First-principles data

Q: What does PBEsol give for t-zirconium(IV) oxide?
A: The mean electron mass is 0.76 m_e.

Q: What does GLLB-SC give for cubic boron nitride?
A: The mean electron mass is 0.39 m_e.

Task: estimate the TPSS result for delafossite CuAlO2 (R-3m) (+1.5% uniaxial strain along [11-20]).
Answer: mean electron mass 0.68 m_e

Task: estimate the PBEsol result for K2Te (Fm-3m).
Answer: mean electron mass 0.29 m_e

Q: What does TASK give for wurtzite cadmium monosulfide (under 4 GPa)?
A: The mean electron mass is 0.22 m_e.
When CdS (wurtzite, P63mc) at ambient pressure is measured, the electron mass is 0.21 m_e (300 K).

Q: What does LDA give for zinc telluride (ZnTe) (under 0.5 GPa)?
A: The mean electron mass is 0.09 m_e.
When ZnTe (F-43m) at ambient pressure is measured, the electron mass is 0.13 m_e.

Q: What does PBE give for CaF2 (Fm-3m) (-1% biaxial strain in the (001) plane)?
A: The mean electron mass is 0.55 m_e.

Q: What does PBEsol give for Lu₂InN₃ (#164)?
A: The mean electron mass is 0.38 m_e.

Q: What does WC give for defect chalcopyrite mercury gallium sulfide (#82)?
A: The mean electron mass is 0.19 m_e.

Task: estimate the PBEsol result for zinc-blende InP (F-43m) (-3% uniaxial strain along [001]).
Answer: mean electron mass 0.05 m_e
Experiment gives unstrained InP (F-43m) an electron mass of 0.077 m_e (at Γ).

Q: What does PBE+D3(BJ) give for antifluorite Rb2S (Fm-3m) (+1.6% biaxial strain in the (001) plane, other dimensions held)?
A: The mean electron mass is 0.34 m_e.

Q: What does mBJ give for wurtzite AlN (P63mc)?
A: The mean electron mass is 0.34 m_e.

Q: What does PBEsol give for Al₂AsSb (#115) (-0.75% equibiaxial strain in (001))?
A: The mean electron mass is 0.13 m_e.

Q: What does revPBE give for MgHgS₂ (#115)?
A: The mean electron mass is 0.17 m_e.

Q: What does PBE give for Ca3NSb (Pm-3m) (-3% biaxial strain in the (111) plane) (remark: doubtful: the gap is so narrow that the bands may be inverted)?
A: The mean electron mass is 0.12 m_e.

Task: estimate the PBE+D3 result for rock salt barium monosulfide (+1% equibiaxial strain in (001)) (remark: doubtful).
Answer: mean electron mass 0.40 m_e

Task: estimate the LAK result for potassium bromoplatinite (K₂PtBr₄) (#123) (+2% equibiaxial strain in (001)).
Answer: mean electron mass 0.70 m_e

Task: estimate the PBE+D3 result for β-cristobalite silicon(IV) oxide (#122) (under 8 GPa).
Answer: mean electron mass 0.49 m_e
In the lab, SiO2 (amorphous) shows an electron mass of 0.5 m_e (film, tunnelling effective mass, thermally grown thin oxide, Fowler-Nordheim tunnelling).

Task: estimate the TASK result for CsAu (Pm-3m).
Answer: mean electron mass 0.28 m_e

Task: estimate the PBE+D4 result for rock salt sodium bromide.
Answer: mean electron mass 0.32 m_e

Q: What does LDA give for SrMg₂N₂ (#164) (+0.8% equibiaxial strain in (0001))?
A: The mean electron mass is 0.51 m_e.

Q: What does r2SCAN give for K3P (Fm-3m)?
A: The mean electron mass is 0.20 m_e.

Q: What does WC give for cuprite (red copper oxide) (-1.5% (001) biaxial strain, out-of-plane dimension fixed)?
A: The mean electron mass is 0.95 m_e.
Experiment gives unstrained Cu2O (Pn-3m) an electron mass of 1 m_e.

Task: estimate the PBEsol result for BaCa₂Sb₂ (#164).
Answer: mean electron mass 0.50 m_e

Q: What does PBE+D3 give for GeSiC2 (P-6m2) (-3% uniaxial strain along [1-100], other dimensions held)?
A: The mean electron mass is 0.53 m_e.

Task: estimate the PBE+D3(BJ) result for NaCl-type strontium monosulfide (+1.5% equibiaxial strain in (001)) (remark: doubtful).
Answer: mean electron mass 0.43 m_e

Task: estimate the PBEsol result for TiSiC₂ (#156) (uniaxial strain ε = +1.5% along [112̄0]).
Answer: mean electron mass 0.25 m_e

Task: estimate the PBEsol result for Mg₃ZnSe₄ (#215).
Answer: mean electron mass 0.16 m_e

Q: What does LDA give for AlB₂N₂P (#119) (uniaxial strain ε = -3.6% along [100])?
A: The mean electron mass is 0.32 m_e.

Task: estimate the r2SCAN result for GaAlN₂ (#160).
Answer: mean electron mass 0.24 m_e

Task: estimate the r2SCAN result for cubic zinc monosulfide (uniaxial strain ε = +1% along [110]).
Answer: mean electron mass 0.20 m_e
As measured, unstrained ZnS (zincblende, F-43m) has an electron mass of 0.3 m_e (298 K).

Q: What does r2SCAN give for MgZnO₂ (#123) (+1.5% shear, axes [001] and [100])?
A: The mean electron mass is 0.26 m_e.